{"formula": "L12 trinickel silicide", "xc": "r²SCAN", "remark": "doubtful: the average over energy may be far from the value at the Fermi level itself, and can even change the other way", "electronic density of states near the Fermi level (within about 0.2 eV) [states/eV per atom]": 0.548}
{"formula": "zinc-blende ZnSe", "sg": "F-43m", "xc": "B3LYP", "calculated electronic band gap [eV]": 2.63, "lab value": "band gap = 2.7 eV (zincblende, 298 K)"}
{"formula": "antifluorite dipotassium selenide", "xc": "r²SCAN", "density [g/cc]": 2.300, "mean nearest-neighbour distance [angstrom]": 3.328, "unit cell dimension a [angstrom]": 7.685, "average distance from the Se site to its 8 nearest neighbors [angstrom]": 3.328, "lab value": "density = 2.29 g/cm³ (cubic, 298 K), a = 7.692 Å (antifluorite)"}
{"formula": "InGaN2", "sg": "R3m, no. 160", "xc": "PET-OMAD-S (machine-learned potential)", "cell volume per atom [Å³/atom]": 13.4}
{"formula": "1T-tin(IV) sulfide", "xc": "optB86b-vdW", "cell volume per atom [Å³/atom]": 23.0}
{"formula": "TaNb", "sg": "Pm-3m, no. 221", "case": "on the lattice of TaMo", "xc": "GGA-PBEsol", "resistivity ρ at 300 K [uOhm cm]": 10.9, "lab value": "unstrained Nb0.5Ta0.5 (alloy, Im-3m): resistivity = 16.66 μΩ cm (300 K, drawn wire)"}
{"formula": "MgZnO2", "sg": "P-4m2", "case": "+2% biaxial strain in the (100) plane", "xc": "GGA-PBEsol", "effective mass of electrons [m0]": 0.25}
{"formula": "CsZnCl3", "sg": "Pm-3m, no. 221", "xc": "r²SCAN", "formation enthalpy [eV per atom]": -1.71}
{"formula": "A-lanthanum(III) oxide", "case": "+0.5% uniaxial strain along [11-20]", "xc": "GGA-PBEsol", "energy difference ΔE with respect to the unstrained lattice [meV atom⁻¹]": 0.110, "uniaxial stress (tension positive) [GPa]": 0.467}
{"formula": "rock-salt RbBr", "sg": "Fm-3m", "case": "at 3 GPa", "xc": "GGA-PBE", "cell volume per atom [Å³/atom]": 36.5, "lab value": "RbBr (Fm-3m) at ambient pressure: volume = 40.65 Å³/atom (diffraction)"}
{"formula": "Mo2CAl", "sg": "P-6m2", "xc": "GGA-PBEsol", "resistivity ρ at 300 K [uOhm cm]": 25.5}
{"formula": "gallium(III) arsenide", "xc": "PET-OMat-S (machine-learned potential)", "κl,avg (300 K) [W/(m·K)]": 30.80, "mean κ_lat of the monoisotopic crystal at T = 300 K [W/(m·K)]": 31.41, "lab value": "thermal conductivity = 0.46 W/(cm K) (high resistivity)"}